Computed values

zircon-type scandium(III) phosphate was studied in DFT-LDA, where its unit-cell parameter a equals 6.503 Å and its c-axis length equals 5.736 Å. Experiment gives it a = 6.573, c = 5.792 Å (powder X-ray diffraction).
α-trimagnesium diantimonide was studied in HSE06+D3, where its unit-cell parameter a equals 4.478 Å and its c-axis length equals 7.052 Å. Measurements on Mg3Sb2 (P-3m1) find a = 4.582, c = 7.243 Å (α, La2O3 type).